First-principles data

Task: estimate the DFT-r2SCAN result for Ga4AsBi3 (P-43m).
Answer: lowest zone-center optical phonon frequency (negative if imaginary) 40.54 cm⁻¹

Task: estimate the CHGNet 0.3.0 (machine-learned potential) result for SrPt5 (P6/mmm) (+1.2% biaxial strain in the (10-10) plane).
Answer: lowest zone-center optical phonon frequency (negative if imaginary) 43.54 cm⁻¹

Q: What does DFT-r2SCAN give for VNi2Si2 (I4/mmm) (lattice parameters set to TaNi2Si2 values)?
A: The lowest zone-center optical phonon frequency (negative if imaginary) is 137.2 cm⁻¹.

Task: estimate the HSEsol result for Li3Ga (Fm-3m) (-2.4% biaxial strain in the (110) plane).
Answer: lowest zone-center optical phonon frequency (negative if imaginary) 213.5 cm⁻¹

Q: What does r2SCAN+rVV10 give for ScInSb2S6 (R3m) (under biaxial strain of +1.5% in the (0001) plane)?
A: The lowest zone-center optical phonon frequency (negative if imaginary) is 19.37 cm⁻¹.

Q: What does DFT-PBEsol give for BeZn3S4 (P-43m)?
A: The lowest zone-center optical phonon frequency (negative if imaginary) is 97.02 cm⁻¹, the orientationally averaged electronic relative permittivity εr,∞ is 5.888, the average lattice thermal conductivity at 300 K is 18.78 W m⁻¹ K⁻¹, the directionally averaged lattice thermal conductivity at 300 K without isotope scattering is 20.26 W m⁻¹ K⁻¹, the static refractive index n(0) averaged over directions is 2.426 and the ne − no is 0.000.

Q: What does MACE-MPA-0 (machine-learned potential) give for InAlAsSb (Pmm2) (uniaxial [010] strain of +2.4%)?
A: The lowest zone-center optical phonon frequency (negative if imaginary) is 40.04 cm⁻¹.

Q: What does SevenNet-l3i5 (machine-learned potential) give for Cu2Pb3Se2Te3 (R3m)?
A: The lowest zone-center optical phonon frequency (negative if imaginary) is -37.27 cm⁻¹.

Task: estimate the PET-MAD-S 1.6 (machine-learned potential) result for HfMoCu (P4/nmm).
Answer: lowest zone-center optical phonon frequency (negative if imaginary) 72.75 cm⁻¹

Task: estimate the Stillinger-Weber (force field) result for Cd3Hg2Se5 (I-4m2) (+2% uniaxial strain along [100], other dimensions held).
Answer: lowest zone-center optical phonon frequency (negative if imaginary) 43.39 cm⁻¹

Q: What does DFT-PBEsol give for ZrSiO4 (I-4m2)?
A: The lowest zone-center optical phonon frequency (negative if imaginary) is 48.84 cm⁻¹.

Q: What does DFT-r2SCAN give for MgSnTe2 (R-3m) (pressure: 0.5 GPa)?
A: The lowest zone-center optical phonon frequency (negative if imaginary) is 44.96 cm⁻¹.

Q: What does MACE-MPA-0+D3(BJ) (machine-learned potential) give for stannite Cu2HgGeS4 (+2.25% shear, axes [001] and [110])?
A: The lowest zone-center optical phonon frequency (negative if imaginary) is 35.92 cm⁻¹.

Q: What does MACE-MPA-0+D3(BJ) (machine-learned potential) give for YGaAl2N4 (Pmm2) (+2.4% uniaxial strain along [010])?
A: The lowest zone-center optical phonon frequency (negative if imaginary) is 108.5 cm⁻¹.

Task: estimate the DFT-PBEsol result for Mo2N (R-3m) (pressure: 8 GPa).
Answer: lowest zone-center optical phonon frequency (negative if imaginary) 147.7 cm⁻¹

Q: What does vdW-DF-C09 give for RbCl2F (P4/mmm) (+1% strain along [100], no Poisson relaxation)?
A: The lowest zone-center optical phonon frequency (negative if imaginary) is 60.52 cm⁻¹.

Q: What does DFT-PBEsol give for InAl3P4 (Pmm2) (lattice parameters set to InAl3As4 values)?
A: The lowest zone-center optical phonon frequency (negative if imaginary) is 85.11 cm⁻¹.

Q: What does DFT-PBEsol give for InGaSb2 (R3m)?
A: The lowest zone-center optical phonon frequency (negative if imaginary) is 28.52 cm⁻¹.

Task: estimate the DFT-HSE06 result for BaAg2S2 (I41/amd).
Answer: lowest zone-center optical phonon frequency (negative if imaginary) 26.44 cm⁻¹

Q: What does DFT-PBEsol give for beta-CuCNS (P63mc) (under biaxial strain of -0.5% in the (10-10) plane)?
A: The lowest zone-center optical phonon frequency (negative if imaginary) is 26.32 cm⁻¹, the orientationally averaged electronic relative permittivity εr,∞ is 5.049 and the static refractive index n(0) averaged over directions is 2.247.

Task: estimate the r2SCAN+D3(BJ) result for 2H-SnS2 (P-3m1) (+1.6% uniaxial strain along [11-20]).
Answer: lowest zone-center optical phonon frequency (negative if imaginary) 200.0 cm⁻¹, average lattice thermal conductivity at 300 K 10.71 W m⁻¹ K⁻¹, κph(300 K) perpendicular to the c axis 15.00 W m⁻¹ K⁻¹, lattice thermal conductivity in the c direction at 300 K 2.125 W m⁻¹ K⁻¹ and directionally averaged lattice thermal conductivity at 300 K without isotope scattering 10.92 W m⁻¹ K⁻¹
Experiment gives SnS2 (P-3m1) a thermal conductivity of 3.45 W/(m K) (nanostructure, 16 nm, in the basal plane, 295 K, microfabricated thermoelectric measurement platform).

Task: estimate the DFT-PBEsol result for La2Zn2PSbO2 (P4mm) (uniaxial [100] strain of +1.5%).
Answer: lowest zone-center optical phonon frequency (negative if imaginary) 60.79 cm⁻¹

Task: estimate the DFT-PBEsol result for KNa2P (Pmmn).
Answer: lowest zone-center optical phonon frequency (negative if imaginary) 48.17 cm⁻¹

Task: estimate the DFT-r2SCAN result for Hg3SnS2Te2 (P3m1) (pressure: 6 GPa).
Answer: lowest zone-center optical phonon frequency (negative if imaginary) -34.03 cm⁻¹

Q: What does DFT-PBEsol give for NaLiIn2Te4 (I-4) (+3% shear, axes [001] and [100])?
A: The lowest zone-center optical phonon frequency (negative if imaginary) is 30.65 cm⁻¹, the orientationally averaged electronic relative permittivity εr,∞ is 6.824 and the static refractive index n(0) averaged over directions is 2.612.

Q: What does DFT-PBEsol give for MgPdAgIn (F-43m)?
A: The lowest zone-center optical phonon frequency (negative if imaginary) is 94.00 cm⁻¹, the electron-phonon coupling constant λ is 0.328 and the electronic mean free path ℓ at 300 K is 16.09 nm.

Q: What does DFT-PBEsol give for ZrV4Hf (F-43m)?
A: The lowest zone-center optical phonon frequency (negative if imaginary) is 93.31 cm⁻¹.

Task: estimate the PET-OMAD-S (machine-learned potential) result for In2Ga3As2Sb3 (R3m) (under biaxial strain of +0.5% in the (10-10) plane).
Answer: lowest zone-center optical phonon frequency (negative if imaginary) 27.99 cm⁻¹

Q: What does Stillinger-Weber (force field) give for Cd2Zn3Te5 (R3m)?
A: The lowest zone-center optical phonon frequency (negative if imaginary) is 29.85 cm⁻¹.

Task: estimate the DFT-r2SCAN result for MgHgSe2 (I-42d) (uniaxial [001] strain of +1%).
Answer: lowest zone-center optical phonon frequency (negative if imaginary) 27.93 cm⁻¹

Task: estimate the DFT-PBEsol result for TlCd2BO3BrCl (R3).
Answer: lowest zone-center optical phonon frequency (negative if imaginary) 18.62 cm⁻¹, orientationally averaged electronic relative permittivity εr,∞ 3.190, static refractive index n(0) averaged over directions 1.786 and ne − no -0.057

Task: estimate the SevenNet-l3i5 (machine-learned potential) result for BaCdCu2Zn (I-4m2).
Answer: lowest zone-center optical phonon frequency (negative if imaginary) 71.40 cm⁻¹